Simulation summary

SiI₃CH₃* dissociation into SiI₂CH₃* and I* on the Si-terminated C49-TiSi₂(021) surface (a < c < b); rev-vdW-DF2 (remark: not checked against measurements); reaction energy E_rxn, non-interacting separate adsorbates: -1.45 eV
clean germanium (001) surface with a 2×1 reconstruction, reaction SiHCl3(g) → SiCl3* + H* (dissociative adsorption) at the two atoms of one dimer (bare Ge and bare Ge), 2.56 nm² surface cell; transition-state theory on rev-vdW-DF2//r²SCAN+rVV10 (remark: r2SCAN+rVV10 missed its lab check on barriers); log10 of the number of barrier crossings per second per free site from the gas at 1 Torr, 300 °C: -0.9; log10 of the number of barrier crossings per second per free site from the gas at 1 Torr, 400 °C: -0.6; log10 of the number of barrier crossings per second per free site from the gas at 1 Torr, 500 °C: -0.3; log10 k (s⁻¹) for barrier crossing from the adsorbed state, 300 °C: 7.1; log10 k (s⁻¹) for barrier crossing from the adsorbed state, 400 °C: 7.9; log10 k (s⁻¹) for barrier crossing from the adsorbed state, 500 °C: 8.4
the gas-phase dissociative ionization e⁻ + RhCp2 → RhCp + Cp⁺ + 2 e⁻; ωB97M-V//ωB97X-D3(BJ) (remark: not checked against measurements); 0 K thermochemical threshold energy: 12.00 eV
tetragonal intermetallic RhSn₄ in I4₁/acd, no. 142; DFT (r2SCAN); unit-cell parameter a: 6.324 angstrom; lattice parameter c: 23.233 angstrom [observed: c = 22.8 Å (295 K, X-ray diffraction)]